formula; symmetry; case; functional; remark; total magnetic moment per atom [μB per atom]; experiment
Ni7Mn3; C2/m; -; DFT (PBEsol); not the ground state; 1.3; -
Rb2VI5Br; I4mm; -; DFT (r2SCAN); -; 0.1; -
Cu2Au9Mn; P4/mmm; -; DFT (r2SCAN); -; 0.4; -
CoLaAs2; P4/nmm; -; DFT (PBEsol); -; 0.1; -
RuLaSbO6; P312; -; PBE0; -; 0.2; -
GaV3O8; Cm; ferromagnetic configuration; GAM; -; 0.2; -
Nb2MnTe4; C2/m; spins 120° spiral; DFT (PBEsol); -; 0.0; -
Sn2Co3S2; R-3m; -; DFT (r2SCAN); -; 0.1; saturation moment per atom = 0.1329 μB (shandite, magnetometry)
AlCo2Ta; Fm-3m; -; MVS; -; 0.5; saturation moment per atom = 0.375 μB
TaRuPb2O6; P4/mmm; at a pressure of 10 GPa; TM; -; 0.1; -
PdNiFe8Mn4; C2; -; DFT (r2SCAN); doubtful: the result may owe much to the strain of another method's geometry; 2.6; -
SrEu2Al6Ge6; P-31m; -; DFT (PBEsol); -; 0.9; -
CrTa2Ba3O9; P-3m1; +2% strain along the [0001] axis, no transverse cell relaxation; DFT (r2SCAN); -; 0.1; -
Co2Pd3; Cmmm; -; PBEsol+SOC; -; 0.9; -
IrPbF6; R-3; -; HLE17; -; 0.1; -
Pd4MnSc3; P4/mmm; -; DFT (r2SCAN); -; 0.5; -
Pt2Ti2VS10; P-3m1; using the VSn2Pt2S10 cell parameters; SCAN+rVV10; -; 0.1; -
CoIr2Fe; Pmmn; -; vdW-DF-cx; -; 0.6; -
Fe3Se4; P63/m; -; DFT (r2SCAN); -; 1.0; Fe3Se4 (C2/m): saturation moment per atom = 0.1286 μB (powder, experimental value quoted from Lambert-Andron 1969)
Ni8Pt2Co; C2/m; (010) in-plane biaxial strain of +0.5%; hybrid DFT (HSE06); -; 0.9; -
VHf3S4Te4; P3m1; +1.2% shear strain between [11-20] and [0001]; rVV10; -; 0.1; -
Fe3Mg2Ge; R-3m; -; WC; -; 1.0; -
Pt4NiCu3; P4/mmm; +1.5% uniaxial strain along [100]; hybrid DFT (HSE06); -; 0.2; -
Al3Cu6Eu2Ba; C2/m; (010)-plane biaxial strain: +3.6%, cell clamped out of plane; TM; -; 1.2; -
ScSmSi; I4/mmm; (100) in-plane biaxial strain of -2.4%; DFT (PBEsol); -; 2.0; -
Mn2VGe; P4/mmm; -; DFT-LDA; -; 0.2; -
VSn2PtSe8; P3m1; -0.8% uniaxial strain along [0001]; DFT (PBEsol); -; 0.1; -
CoVBaP2; I-4m2; at a pressure of 6 GPa; DFT (r2SCAN); -; 0.4; -
SnMnGe; I4mm; -; SCAN+rVV10; -; 1.0; -
FeCaOS; Cmc21; -; WC; -; 0.0; -
PbCo2Mn; Fm-3m; under uniaxial strain of -0.75% in the [001] direction; DFT (r2SCAN); -; 1.4; -
Li2MnCl4; I-4; spins parallel; DD-r2SCANH; -; 0.7; -